DFT results

When SiCN2 (Pmn21) is calculated with HSE06 hybrid DFT, the density is 3.195 g/cm³, the mean distance to the nearest neighbour is 1.530 Å, the lattice constant a is 2.621 Å, the lattice constant b is 4.415 Å, the lattice constant c is 6.118 Å and the mean distance from C to its 4 nearest neighbours is 1.614 Å. When Au2La3Si4(110) (C2/m) (7.9 Å thick film) is calculated with DFT-LDA (remark: doubtful: it includes the strain energy of another functional's geometry), the surface energy is 1.30 J/m². We ran r2SCAN+D3(BJ)-ATM on neutral silver on the calcium site in InAgYCa (F-43m) (32-atom supercell, elemental reference states) and found that its formation energy is 1.25 eV. As measured, U3O8 (Amm2) has a band gap of 1.89 eV (film, UV-vis spectroscopy). We ran HISS on hafnium incorporated on the uranium sublattice in hexagonal U3O8 (Hf doping level: 11.1%) (remark: doubtful: the cell isn't fully relaxed) and found that its calculated widest gap near the Fermi level is 2.342 eV, its calculated gap between filled and empty levels is 0.118 eV, its net spin moment of the cell is 4 μB and its largest spin moment on one atom is 0.837 μB. When a sheet of Hf2SnSe6 (P-31m) (2 layers) is calculated with HSE12, the ionization energy is 6.52 eV. We ran HISS on Zr2Fe8Si3Ge (Amm2) and found that its calculated band gap is 0.00 eV. We ran BEEF-vdW on As substituting for S (site 2 of 3) in HfSnS3Te (P3m1) (1 in 12) and found that its density of states within about 0.4 eV of the Fermi level is 0.322 states/eV per atom. We ran DFT (PBEsol) on Sn3Ag7 (C2/m) and found that its formation energy is -0.01 eV per atom. We ran DFT (PBEsol) on a neutral S vacancy in Rb2Zn3S4 (Ibam) (36-atom cell) and found that its calculated widest gap near the Fermi level is 2.369 eV and its calculated gap between filled and empty levels is 2.369 eV. We ran vdW-DF-C09 on phosphorus incorporated on the sulfur sublattice (site 2 of 2) in SeS (P212121) (1 out of 16) and found that its net spin moment of the cell is 0.998 μB and its largest spin moment on one atom is 0.396 μB. We ran DFT (PBEsol) on a neutral Mo-on-Hf antisite in HfTiMoCo (F-43m) (32-atom cell, from the pure elements) and found that its formation energy is 0.05 eV. We ran r2SCAN meta-GGA on a slab cut parallel to the (11-20) plane of Cu3NiCo (~7 Å thick, outermost Co replaced by Ru) and found that its density of states within about 0.2 eV of the Fermi level is 0.607 states/eV per atom, its spin polarisation near the Fermi level is -37.77 % and its largest spin moment on one atom is 1.936 μB. We ran v2-sregTM on palladium incorporated on the platinum sublattice in Ga2Zn2Pt2Mg (R-3m) (1 out of 8) and found that its density of states within about 0.4 eV of the Fermi level is 0.264 states/eV per atom. We ran HSE06 hybrid DFT on gallium incorporated on the tin sublattice in SnIn2Au4Sb (I4/mmm) (1 out of 4) (remark: doubtful) and found that its substitution energy is -0.07 eV. When S substituting for Se (site 2 of 4) in MgCd5Se6 (R3) (1 in 12) is calculated with r2SCAN meta-GGA, the substitution energy is -0.09 eV. When NiHfSc(001) (Pnma) (3.8 Å thick film) is calculated with DFT (PBEsol), the surface energy is 1.71 J/m².